With DFT-r2SCAN, we obtain for orthorhombic indium(II) sulfide ([100]–[001] shear strain: +1.5%) a computed direct gap E_g,dir of 1.992 eV. Measurements on unstrained InS (orthorhombic, Pnnm) find a smallest direct gap of 2.58 eV (single crystal, 10 K, optical absorption).

Calculations on lithium zinc phosphide in F-43m, cubic (biaxially strained by +2% in the (001) plane) with mBJ yield a computed direct gap E_g,dir of 2.340 eV.

Calculations on Zn₃CdTe₄ in P3m1, trigonal with HSE06@PBE yield a computed direct gap E_g,dir of 1.526 eV.

With HSE03, we obtain for Zn₃GeO₄ in R3m, rhombohedral (biaxially strained by +1.5% in the (0001) plane) a computed direct gap E_g,dir of 1.701 eV.

With GW (G0W0 from PBE), we obtain for h-boron nitride (ε = +2% along [11-20], all other strain components zero) a computed direct gap E_g,dir of 5.007 eV. In the lab, BN (hexagonal (h-BN), P63/mmc) shows a smallest direct gap of 6.4 eV (film, 300 K, photocurrent spectroscopy).

With PBE0, we obtain for PbCd5S2Se4 in Cm (+1.5% uniaxial strain along [010]) a computed direct gap E_g,dir of 2.859 eV.

With PBE+D3(BJ), we obtain for 4H-carborundum in P6₃mc, hexagonal a computed direct gap E_g,dir of 3.354 eV. Experiment gives SiC (cubic, F-43m) a smallest direct gap of 6.0 eV (300 K).

Calculations on MoW₃Se₅Te₃ in Pm, monoclinic with PBE+D3(BJ) yield a computed direct gap E_g,dir of 0.779 eV.

With HSE06@PBE, we obtain for YLa₃O₆ in Pm, monoclinic (-1.5% equibiaxial strain in (001), other strain components zero) a computed direct gap E_g,dir of 5.736 eV.

With HSE06@PBE, we obtain for AlInN₂ in Cm, monoclinic (+1.6% equibiaxial strain in (001), other strain components zero) a computed direct gap E_g,dir of 2.107 eV. In experiments on Al0.5In0.5N (alloy, wurtzite, P63mc), the optical gap is 2.56 eV (film, sputtered on sapphire, degenerate n-type 10^20-10^21 cm-3, Burstein-Moss shifted).

With HSE06@PBE, we obtain for SnGe2N4 in Imma (+2% biaxial strain in the (001) plane, other dimensions held) a computed direct gap E_g,dir of 1.399 eV.

Calculations on CdMg₅O₆ in C2/m, monoclinic (biaxially strained by +1.5% in the (001) plane) with DFT-PBE yield a computed direct gap E_g,dir of 2.807 eV.